{"compound": "cubic ordered LiBr₀.₂₅Cl₀.₇₅", "space_group": "#221", "method": "PBE", "energy of mixing from LiCl and LiBr in the Fm-3m structure [meV/atom]": 11.27}
{"compound": "rock-salt sodium bromide", "space_group": "#225", "system": "-1% (110) biaxial strain", "lab value": "NaBr (Fm-3m): highest zone-centre phonon 135 cm⁻¹ (film, far-infrared transmission)", "method": "PBEsol", "remark": "without LO-TO splitting", "highest zone-center phonon [cm⁻¹]": 148}